DFT (PBEsol) gives CaMo2O5 (P2_1/m, monoclinic) ((100) plane strained biaxially by +1.5%) (remark: doubtful: it relaxed to a cell whose proportions differ from the given one's by over 8%) an average DOS within approximately ±0.4 eV of the Fermi level of 0.442 states/eV per atom, a strain energy per atom of 4.301 meV atom⁻¹ and an average in-plane normal stress (+ tensile, − compressive) of 3.298 GPa.
hybrid DFT (HSE06) predicts that CdSiN2 (I-42d, tetragonal) (remark: without LO-TO splitting) has a highest optical phonon frequency at Γ of 929 cm^-1.
DFT (PBEsol) gives CdZn4S3Se2 (R3m) (remark: doubtful) a static dielectric constant κ of 10.0.
DFT (r2SCAN) gives PbGe5 (Imm2, orthorhombic) a formation energy from the elements of 0.11 eV per atom.
rVV10 gives 4Hb-TaS2 (P63/mmc) (-1.5% biaxial strain in the (11-20) plane) a calculated electronic band gap of 0.00 eV.
hybrid DFT (HSE06) predicts that Sn3SeTe2 (C2/c, monoclinic) (in the Pb3SeTe2 lattice) has a calculated minimum direct band gap of 0.304 eV.
DFT (PBEsol) predicts that MoRh (Cmmm, orthorhombic) (remark: doubtful: it relaxed to a cell whose proportions differ from the given one's by over 8%) has a basal-plane ρe-ph at 300 K of 6.302 micro-ohm cm, a phonon contribution to the c-axis resistivity at 300 K of 6.138 micro-ohm cm, a λ of 0.336 and an electronic MFP λe (T = 300 K) of 13.63 nm.
PET-MAD-S 1.6 (machine-learned potential) gives CsInI2 (R-3m, rhombohedral) a minimum optical phonon frequency ω_min at the Γ point (imaginary modes negative) of 21.66 cm^-1.
hybrid DFT (HSE06) predicts that Pb4SnSTe4 (R3m, rhombohedral) has a calculated minimum direct band gap of 0.742 eV and a harmonic mean of the directional hole effective masses of 0.111 mₑ.
In the lab, HgI (I4/mmm) shows a band gap of 2.37 eV (at 300 K, by optical absorption, on a single crystal). DFT (LDA) predicts that dimercury diiodide (Cmme, orthorhombic) has a calculated electronic band gap of 0.00 eV.
evGW@r²SCAN gives Sb4Se4BrCl3 (P3m1) (-1.2% uniaxial strain along [1-100]) a calculated minimum direct band gap of 1.629 eV.
SevenNet-l3i5 (machine-learned potential) predicts that Ba2Bi2O7 (Imma) has a Hill shear modulus of 47.63 GPa, a modulus of elasticity (Hill average) of 120.9 GPa, a ν (Hill average) of 0.269, a longitudinal sound speed in the polycrystalline material of 4.625 km/s, a S-wave velocity of the polycrystalline material of 2.601 km/s and a θD from elastic constants of 333.4 K.
AM05 gives Ti6Al3CN2 (C2/m, monoclinic) a formation energy from the elements of -1.13 eV per atom.
MACE-MPA-0 (machine-learned potential) gives TaPd5 (C2/m, monoclinic) a minimum optical phonon frequency ω_min at the Γ point (imaginary modes negative) of 93.93 cm^-1.
rev-vdW-DF2 gives Ca2YAgSe4 (P2/m) a V/N of 25.2 Å³/atom.
DFT (r2SCAN) predicts that Ta3W2Ru (P4/mmm, tetragonal) has an electrical resistivity at 300 K of 10.5 micro-ohm cm.
WC predicts that GeSiC (Imm2) (+3% uniaxial strain along [100]) has a V/N of 14.4 Å³/atom.
hybrid DFT (HSE06) predicts that AuCNS (R3m) has a calculated minimum direct band gap of 2.728 eV.
Experiment gives LiBeP (P4/nmm) a volume of 13.15 Å³/atom (diffraction). SCAN+rVV10 gives LiBeP (R-3m) (remark: doubtful: the cell isn't fully relaxed) a V/N of 13.1 Å³/atom.
HSE06+D3(BJ) gives 2H-niobium(IV) selenide (under biaxial strain of +4.5% in the (0001) plane, other dimensions fixed) (remark: without LO-TO splitting) a highest optical phonon frequency at Γ of 287 cm^-1.
DFT (PBEsol) gives VTaC (R3m, rhombohedral) a calculated electronic band gap of 0.00 eV.
hybrid DFT (HSE06) gives MgBeZn4Se6 (P3m1, trigonal) a calculated electronic band gap of 2.75 eV.
DFT (r2SCAN) gives wurtzite cadmium(II) sulfide (uniaxial [0001] strain of +3%) a strain energy per atom of 4.412 meV atom⁻¹ and a uniaxial stress (tension positive) of 2.029 GPa.
DFT (r2SCAN) predicts that ScTiCo2 (Cmmm) (remark: doubtful: two programs disagree under PBEsol) has a net magnetic moment μ of 0.27 μB/atom.